Computed values

With PBE+D3(BJ), we obtain for SnGa2Cd3O8 in Cm, No. 8 (+2% (100) biaxial strain, out-of-plane dimension fixed) a calculated min. direct gap of 0.293 eV.

Calculations on ordered Ge0.5Si0.5O2 in Cmmm, No. 65 (+2% (100) biaxial strain, out-of-plane dimension fixed) with PBEsol yield a calculated min. direct gap of 2.424 eV.

Calculations on AgBO2 in P21/c with PBEsol yield a calculated min. direct gap of 1.072 eV.

Calculations on ordered Hg0.5Zn0.5S in R3m, No. 160 (-1.6% (11-20) biaxial strain) with PBE yield a calculated min. direct gap of 0.329 eV.

With PBE, we obtain for BN in F-43m (-1.6% biaxial strain in the (001) plane) a calculated min. direct gap of 8.778 eV. Experimentally, BN (hexagonal layered, P63/mmc) has a smallest direct gap of 6.36 eV (film, 300 K, photocurrent excitation spectroscopy).

Calculations on ordered Na0.5Li0.5AgIn2S4 in C2, No. 5 (+4.5% (001) biaxial strain) with PBE yield a calculated min. direct gap of 0.996 eV.

Calculations on cation-ordered wurtzite WZn3N4 with PBE0@PBE yield a calculated min. direct gap of 4.866 eV.

With PBE+D3, we obtain for Rb4Si2GeCS2 in Cm, No. 8 (ε_[100] = +1.6%, uniaxial) a calculated min. direct gap of 1.117 eV.

Calculations on HgIn2Se4 (mercury indium selenide) in I-4, No. 82 with PBE0@PBE yield a calculated min. direct gap of 1.936 eV. Measurements on HgIn2Se4 (I-4) find a band gap of 1.58 eV (experimental column of Table 2).

With r2SCANh, we obtain for rhombohedral BTO (-1.2% (0001) biaxial strain) a calculated min. direct gap of 4.053 eV. Experiment gives unstrained BaTiO3 (tetragonal, P4mm) a smallest direct gap of 3.05 eV (single crystal, 298 K, from k^2 extrapolation, optical absorption edge).

With PBE, we obtain for M'-YTaO4 in P2/c (-2.25% biaxial strain in the (001) plane, other dimensions held) a calculated min. direct gap of 4.365 eV. In experiments on unstrained YTaO4 (C2/c), the band gap is 5.0 eV (transmittance).

Calculations on Pb2HgB2O6 in R-3m with PBEsol yield a calculated min. direct gap of 1.660 eV.

Calculations on MoSeS (molybdenum sulfide selenide) in P-3m1, No. 164 (+2.4% (0001) biaxial strain) with HSE06 yield a calculated min. direct gap of 1.897 eV.

Calculations on Sn2Ge5Si5 in P3m1, No. 156 with HSE06 yield a calculated min. direct gap of 0.469 eV.

With HSEsol, we obtain for SbScAl2O6 in R3, No. 146 a calculated min. direct gap of 3.895 eV.

Calculations on GaAlAsSb in P3m1 (-0.8% uniaxial strain along [0001]) with HSE06@PBE yield a calculated min. direct gap of 0.744 eV.

With HSE03, we obtain for TiO2 (titania) in P3221, No. 154 a calculated min. direct gap of 4.739 eV. In the lab, TiO2 (anatase, I41/amd) shows a smallest direct gap of 3.5 eV.

Calculations on BaSrTi2O6 in R3m with optB88-vdW yield a calculated min. direct gap of 2.364 eV. Measurements on BaSrTi2O6 (alloy, Pm-3m) find a smallest direct gap of 3.96 eV (film, optical transmittance).

With LDA, we obtain for 4H-SiC in P63mc (started as P63mc) a calculated min. direct gap of 3.390 eV. In experiments on SiC (3C, F-43m), the smallest direct gap is 6.0 eV (298 K).

With PBEsol, we obtain for ordered Sn0.5Si0.5Se2 in Fmm2, No. 42 a calculated min. direct gap of 0.921 eV.

Calculations on WPbLi2O6 in P4/m, No. 83 (in the Li2TiWO6 lattice) with HSE06 yield a calculated min. direct gap of 2.236 eV.

Calculations on t-selenium with HSE06@PBE yield a calculated min. direct gap of 1.081 eV. Experimentally, Se (P3221) has a smallest direct gap of 1.95 eV (at an unstated temperature).

Calculations on glaserite-type K3NaSe2O8 in P-3m1 (-3% uniaxial strain along [1-100]) with HSE06@PBE yield a calculated min. direct gap of 5.998 eV.

With HSE06@PBE, we obtain for Cs6OBr4 in R-3c a calculated min. direct gap of 3.307 eV.